## Nb5TcNi2B6 [Cm]
r²SCAN results
bulk modulus: 278 GPa

## Bi2Co3O9 [No. 197]
r²SCAN results
bulk modulus: 103 GPa

## V4O5 [I4/m]
r²SCAN results
bulk modulus: 191 GPa

## Zr2CoNiGeSb [No. 24]
r²SCAN results
bulk modulus: 146 GPa

## MgWSiO6 [No. 149]
r²SCAN results
bulk modulus: 261 GPa

## CdTe2 [Pnnm]
r²SCAN results
bulk modulus: 42 GPa

## Li2BaSiSe4 [No. 121]
r²SCAN+rVV10 results
bulk modulus: 39 GPa

## PrNi2 [No. 227]
r²SCAN results
bulk modulus: 116 GPa

## Sc3BSb [No. 221]
r²SCAN results
bulk modulus: 88 GPa

## Hg2TaNbH2S4 [No. 187]
r²SCAN+rVV10 results
bulk modulus: 47 GPa

## chalcopyrite ZnSiSb2
r²SCAN+rVV10 results
bulk modulus: 60 GPa

## VW7 [Im-3m]
r²SCAN results
bulk modulus: 306 GPa

## Ag2Ge2Sb2Se5S [No. 7]
r²SCAN results
bulk modulus: 27 GPa

## TiW4 [No. 166]
r²SCAN results
bulk modulus: 271 GPa

## Fe(OH)F [No. 160]
r²SCAN+rVV10 results
bulk modulus: 77 GPa

## Be3TeSe2 [No. 44]
r²SCAN+rVV10 results
bulk modulus: 73 GPa

## Ba2ScHfO6 [No. 225]
r²SCAN results
bulk modulus: 145 GPa

## Co3RhSn3Ge3Te6 [No. 148]
r²SCAN results
bulk modulus: 84 GPa

## Cu3Ge2 [No. 62]
r²SCAN results
bulk modulus: 117 GPa

## WB2 [No. 166]
r²SCAN results
bulk modulus: 337 GPa
experimental value: WB2 (P63/mmc): bulk modulus = 349 GPa (powder, ultrasonic)

## Ba8Al16O31 [No. 1]
r²SCAN results
bulk modulus: 91 GPa

## InGeTe2 [No. 166]
DFT-LDA results
bulk modulus: 56 GPa

## Ta9WRe3Ru2 [No. 107]
r²SCAN results
bulk modulus: 267 GPa

## Ba2TiO4 [Fmm2]
r²SCAN results
bulk modulus: 95 GPa